Computed values

Task: estimate the a fit to the RPA's screening (on r2SCAN's bands) result for CuPt-ordered InGaP2.
Answer: inverse range of the screening 1.22 Å⁻¹

Q: What does r2SCAN+rVV10 give for Pt2Te3 (R-3m, No. 166)?
A: The energy of formation is -0.33 eV/atom.

Q: What does time-dependent r2SCAN give for CoRu (Pmma, No. 51)?
A: The main peak of electron energy loss by TDDFT is 29.8 eV.

Task: estimate the r2SCAN result for GaGeO3 (C2/c, No. 15).
Answer: volume 12.2 Å³/atom

Q: What does r2SCAN give for NiCuSb2 (P-3m1, No. 164)?
A: The density is 8.31 g/cm³, the energy above competing phases is 14 meV/atom, the cohesive energy is 3.54 eV/atom and the states at Fermi level is 0.35 per eV per atom.

Q: What does r2SCAN give for BaAl(BO3)F2 (P-62c, No. 190)?
A: The density is 4.47 g/cm³, the energy above competing phases is -21 meV/atom and the cohesive energy is 6.21 eV/atom.

Task: estimate the HSE06 result for Ca2PF (R-3m).
Answer: computed band gap 1.96 eV

Q: What does r2SCAN+rVV10 give for ThPd5Ag2 (I4/mmm)?
A: The computed band gap is 0.00 eV.

Q: What does r2SCAN give for Sr2YTaO6 (P21/c)?
A: The net moment is 0.00 μB/atom.

Task: estimate the r2SCAN+rVV10 result for CaZn2As2 (P-3m1, No. 164).
Answer: computed band gap 0.89 eV

Q: What does r2SCAN give for HfZrN (Pmn21, No. 31)?
A: The net moment is 0.00 μB/atom.

Q: What does phonons alone in r2SCAN, at 300 K give for V3N2 (R-3c, No. 167)?
A: The mean free path of electrons at 300 K in r2SCAN is 2.3 nm.

Task: estimate the HSE06 result for α-GaPO4 (P3121, No. 152).
Answer: computed band gap 6.73 eV
When it is measured, the band gap is 7.1 eV.

Task: estimate the r2SCAN result for a (111)-oriented Ta7(P2O7)8 surface (P-1, No. 2).
Answer: surface energy 0.58 J/m2

Task: estimate the r2SCAN, from the optical spectrum result for Pt5HgP (P4/mmm, No. 123).
Answer: plasma energy of the free electrons 4.43 eV

Q: What does r2SCAN give for the (10-2) surface of Dy2Hg3 (P21/m)?
A: The surface energy is 0.97 J/m2.

Task: estimate the r2SCAN+U result for Cu11O2(AsO4)6 (P-1, No. 2).
Answer: density 5.31 g/cm³ and energy above competing phases 24 meV/atom

Q: What does r2SCAN+U give for wolframite-type GaTaO4 (P2/c)?
A: The net moment is 0.00 μB/atom.

Task: estimate the r2SCAN, for the best-conducting or the mean polarisation result for SnNbSe2 (P-6m2) (remark: above a zero of ε1 at 1.41 eV that is too damped to count).
Answer: energy of the lowest plasmon for the best-conducting or the mean polarisation 19.90 eV

Task: estimate the PBEsol result for Co5Ir (C2/m).
Answer: mean spin polarisation of a current that phonons alone scatter 30 %, largest spin polarisation along any direction of a current that phonons alone scatter 45 %, size of the mean spin polarisation of a current that phonons alone scatter 30 % and phonon-limited resistivity at 300 K along the best direction 14.26 μΩ cm

Q: What does r2SCAN's bands fitted to HSE06's (with spin-orbit coupling) give for Zn2BeO3 (Imm2, No. 44)?
A: The band gap of the bands used, in HSE06 with spin-orbit coupling is 3.59 eV.

Task: estimate the HSE06 result for Ta2Ni3Se8 (Pbam, No. 55).
Answer: computed band gap 0.85 eV

Task: estimate the HSE06 result for Ag2CuAsO4 (P1, No. 1).
Answer: computed band gap 1.05 eV

Task: estimate the r2SCAN result for SrCa3O4 (Cmmm, No. 65) (temperature: 600).
Answer: lattice thermal conductivity in its best direction at 600 K by the Boltzmann equation in r2SCAN 4.80 W/(m K), mean lattice thermal conductivity with one isotope of each element at 600 K by the Boltzmann equation in r2SCAN 4.38 W/(m K), share of the heat-carrying phonons' scattering that is by four-phonon collisions at 600 K by the Boltzmann equation in r2SCAN 15.2 %, free path beyond which half of the heat is carried at 600 K by the Boltzmann equation in r2SCAN 18.1 nm, lattice thermal conductivity along a at 600 K by the Boltzmann equation in r2SCAN 3.93 W/(m K) and lattice thermal conductivity along b at 600 K by the Boltzmann equation in r2SCAN 4.39 W/(m K)